DFT results

PBEsol gives GeSiO4 (P21/c) (+0.75% uniaxial strain along [001]) a hole mass (harmonic mean over directions) of 1.273 m_e, an energy relative to the unstrained cell of 0.428 meV/atom and a uniaxial stress, positive in tension of 2.396 GPa.
PBEsol predicts that lithium nitride hydride (I4_1/a, tetragonal) (biaxial ε∥ = -1%, (100) plane) has a mean electron effective mass of 0.48 electron masses.
PBE gives HfSi3C2Ge2 (P3m1, trigonal) a formation energy of 0.07 eV per atom.
PBE gives CdZnO2 (P3m1, trigonal) (biaxial ε∥ = -1.2%, (0001) plane) a lowest optical phonon at the zone centre (negative if imaginary) of 70.63 cm⁻¹.
GFN1-xTB (tight binding) predicts that Ge3Si5 (C2/c) has a volume of 22.9 Å³ per atom.
PBEsol predicts that rock-salt SrSe (Fm-3m) has a lattice constant a of 6.190 Å, a density of 4.665 g/cm³ and a mean distance to the nearest neighbour of 3.095 Å. In the lab, it shows a = 6.23 Å (cF8) and a density of 4.54 g/cm³.
GFN1-xTB (tight binding) predicts that PbGe7 (P3m1, trigonal) (uniaxially strained by +2.4% along [1-100]) has a density of states within about 0.2 eV of the Fermi level of 0.115 states/eV per atom, an energy relative to the unstrained cell of 2.633 meV/atom and a uniaxial stress, positive in tension of 1.436 GPa.
PBEsol gives CdZnS2 (P-4m2, tetragonal) (remark: without LO-TO splitting) a highest zone-center phonon frequency of 307 cm⁻¹.
GFN1-xTB (tight binding) predicts that titania (P6_222, hexagonal) has a mean electron effective mass of 2.01 electron masses. In the lab, TiO2 (anatase, I41/amd) shows an electron mass of 1 m_e (single crystal).
SevenNet-l3i5 (machine-learned potential) gives PbSi7C8 (P3m1, trigonal) a shear modulus (Hill average) of 106.5 GPa, a Young's modulus (Hill average) of 271.0 GPa, an elastic constant C11 of 361.6 GPa, an elastic constant C12 of 140.9 GPa, an elastic constant C13 of 99.43 GPa and an elastic constant C33 of 378.2 GPa.
MACE-MPA-0 (machine-learned potential) predicts that CuO (P42/mmc) has a shear modulus (Hill average) of 26.76 GPa, a Young's modulus (Hill average) of 75.20 GPa, an elastic constant C11 of 175.9 GPa, an elastic constant C12 of 72.95 GPa, an elastic constant C13 of 110.2 GPa and an elastic constant C33 of 321.6 GPa. As measured, CuO (C2/c) has a shear modulus of 47 GPa (polycrystal, measured elastic data extrapolated to full density) and a Young's modulus of 125 GPa (polycrystal, measured elastic data extrapolated to full density).
PBE+U gives a nanosheet of WMoTe4 a calculated smallest direct gap of 0.984 eV.
PBEsol gives HfTi3O8 (C222) (remark: doubtful: it includes the strain energy of another functional's geometry) a formation energy of -3.25 eV per atom.
PBE+D3(BJ) predicts that Cd4SSeTe2 (Pm, monoclinic) (remark: doubtful: the gap is so narrow that the bands may be crossed or inverted) has a calculated smallest direct gap of 0.114 eV.
WC gives Au2SrSnO4 (P-3m1, trigonal) a volume of 17.3 Å³ per atom.
GFN1-xTB (tight binding) predicts that SnSi4C3Ge2 (P3m1, trigonal) (remark: without LO-TO splitting) has a highest zone-center phonon frequency of 715 cm⁻¹.
LDA gives a nanosheet of indium monosulfide (in-plane uniaxial ε = +0.8%, ⊥ shortest lattice translation) a mean electron effective mass of 0.22 electron masses.
PBEsol predicts that AlGaSbAs (Pmm2, orthorhombic) has a density of 4.718 g/cm³, a mean distance to the nearest neighbour of 2.526 Å, a lattice constant a of 4.179 Å, a lattice constant b of 4.180 Å, a lattice constant c of 5.911 Å and a mean distance from the Sb site to its 4 nearest neighbours of 2.624 Å.
PBE predicts that LuNi2Ge2 (I4/mmm, tetragonal) has a density of states within about 0.2 eV of the Fermi level of 0.648 states/eV per atom.
GFN1-xTB (tight binding) predicts that TiSnPt2S8 (C2/m, monoclinic) (biaxial ε∥ = +3.6%, (001) plane) (remark: doubtful: it relaxed to a cell whose proportions differ from the given one's by over 8%) has a calculated band gap of 0.42 eV.
PBE gives AuCuAs (P4/nmm, tetragonal) a volume of 17.5 Å³ per atom.
GFN1-xTB (tight binding) predicts that open-framework silicon (Si24) (Cmcm, orthorhombic) (external pressure of 4 GPa) (remark: doubtful) has a mean electron effective mass of 0.37 electron masses. In the lab, Si (phase not stated) at ambient pressure shows an electron mass of 0.19 m_e (light electrons (smaller of two masses)).
SevenNet-0 (machine-learned potential) predicts that a nanosheet of cadmium(II) oxide (in the SnO lattice) has a highest zone-centre vibration of the computed cell of 432.8 cm⁻¹.
AM05 predicts that CoAs (P63/mmc) has a volume of 13.4 Å³ per atom. As measured, CoAs (Cmcm) has a volume of 13.43 Å³/atom (diffraction).